Task: estimate the HSE06 result for Ti₇Nb₃ (C2/m, monoclinic) (remark: doubtful: it includes the strain energy of another functional's geometry).
Answer: formation enthalpy 0.12 eV/atom

Task: estimate the HSEsol result for a P substitutional on Se (site 1 of 2) in Pb₂SeTe (P4/mmm, tetragonal) (substituted fraction x = 1/6).
Answer: computed widest DOS gap near the Fermi level EF 0.532 eV and computed E_gap (HOMO-LUMO) 0.000 eV
In experiments on undoped PbSe0.5Te0.5 (alloy, Fm-3m), the band gap is 0.3 eV (300 K, optical gap).

Task: estimate the optPBE-vdW result for Zn substituting for Ni in Ni3Pb2S2 (R-3m) (1 in 12) (remark: doubtful).
Answer: energy of substitution 0.56 eV

Task: estimate the r²SCAN+rVV10 result for Sr₄MgZn₃ (Pmm2, orthorhombic).
Answer: average DOS within approximately ±0.4 eV of the Fermi level 0.848 states/eV per atom

Q: What does HSE06 give for a (100)-oriented surface of YTaN₂O (Pnma, orthorhombic) (slab thickness = 8.5 Å)?
A: The computed band gap is 2.59 eV.
When bulk YTaN2O (alloy, Pnma) is measured, the band gap is 2.1 eV (diffuse reflectance).

Task: estimate the r2SCAN result for a (010)-oriented surface of AgCo₂NiF₈ (Cmmm, orthorhombic) (slab thickness = 10.2 Å) (remark: not the ground state).
Answer: nearest-neighbor distance averaged over all atoms 1.995 Å, slab thickness between the outermost nuclei 9.186 Å and minimum interatomic distance 1.920 Å

Task: estimate the PBEsol result for an Ir substitutional on Hf in Hf₂S (P6₃/mmc, hexagonal) (substituted fraction x = 1/16).
Answer: energy of substitution 0.96 eV

Q: What does r2SCAN give for a (001)-oriented surface of rock-salt InSe (slab thickness = 14.5 Å)?
A: The nearest-neighbor distance averaged over all atoms is 2.910 Å, the slab thickness between the outermost nuclei is 11.98 Å and the minimum interatomic distance is 2.876 Å.

Q: What does PET-MAD-S 1.6 (machine-learned potential) give for Cd substituting for Zn in Mg3Zn2 (C2/m) (1 in 12)?
A: The energy of substitution is 0.14 eV.

Task: estimate the r²SCAN+D3(BJ) result for an I substitutional on Te (6-fold site) in BaZnTe₂O₇ (Ama2, orthorhombic) (substituted fraction x = 1/8).
Answer: total spin magnetic moment of the cell 1 μB and max. atomic spin moment ms 0.184 μB

Task: estimate the HSE06 result for Ir₄Rh₄Ni (I4/mmm, tetragonal) (remark: doubtful: it includes the strain energy of another functional's geometry).
Answer: formation enthalpy 0.03 eV/atom

Q: What does r²SCAN+SOC give for a (100)-oriented surface of PrB₄ (P4/mbm, tetragonal) (slab thickness = 3.6 Å)?
A: The average DOS within approximately ±0.2 eV of the Fermi level is 0.381 states/eV per atom, the max. atomic spin moment ms is 1.951 μB and the maximum on-site orbital magnetic moment (absolute value) is 0.430 μB.

Task: estimate the HSE06 result for a neutral F interstitial in BaUO4 (Pbcm) (24-atom cell) (remark: doubtful).
Answer: computed widest DOS gap near the Fermi level EF 2.098 eV

Q: What does HSE06 give for a Si substitutional on P (site 1 of 8) in In₃Al₅P₈ (R3m, rhombohedral) (substituted fraction x = 1/24)?
A: The computed widest DOS gap near the Fermi level EF is 1.207 eV and the computed E_gap (HOMO-LUMO) is 0.000 eV.

Task: estimate the HSE06 result for a (11-20)-oriented surface of SrSn₂As₂ (R-3m, rhombohedral) (slab thickness = 6.3 Å).
Answer: computed band gap 1.13 eV

Task: estimate the LDA result for a Hg substitutional on Al in B2 PdAl (Pm-3m, cubic) (substituted fraction x = 1/16).
Answer: average DOS within approximately ±0.4 eV of the Fermi level 0.328 states/eV per atom

Task: estimate the HSE12s+SOC result for SrCa2Cu3O6 (C2/m).
Answer: mean atomic volume 12.1 A^3/atom

Task: estimate the PBEsol result for a (101)-oriented surface of BaAl₂Si₂ (I4/mmm, tetragonal) (slab thickness = 16.0 Å).
Answer: nearest-neighbor distance averaged over all atoms 2.673 Å, slab thickness between the outermost nuclei 14.62 Å and minimum interatomic distance 2.439 Å

Task: estimate the SCAN+rVV10 result for a Ge substitutional on Ga (14-fold site) in Ti₄NbGa₃ (I4/mmm, tetragonal) (substituted fraction x = 1/12) (remark: doubtful: it includes the strain energy of another functional's geometry).
Answer: energy of substitution 0.10 eV

Task: estimate the BEEF-vdW result for Cu₃AsTe₄ (Pmn2₁, orthorhombic).
Answer: average DOS within approximately ±0.4 eV of the Fermi level 0.444 states/eV per atom

Q: What does PBEsol give for a (10-11) thin film of MgB₂ (around 11 Å in thickness)?
A: The lattice parameter a is 3.061 Å, the cell length b is 8.793 Å, the nearest-neighbor distance averaged over all atoms is 1.935 Å and the z_max − z_min of the atomic positions is 8.854 Å.

Q: What does r²SCAN+SOC give for a (100)-oriented surface of Mg₅Zr₄ (I4/mmm, tetragonal) (slab thickness = 9.8 Å) (remark: doubtful: it includes the strain energy of another functional's geometry)?
A: The E_surf is 1.14 J m-2.

Q: What does r²SCAN+D3(BJ) give for InSbTe₃ (P2/m, monoclinic)?
A: The mean atomic volume is 31.9 A^3/atom.

Q: What does EV93 give for a (11-20)-oriented surface of YInSe₂ (R3m, rhombohedral) (slab thickness = 8.1 Å)?
A: The computed Eg^dir is 1.770 eV.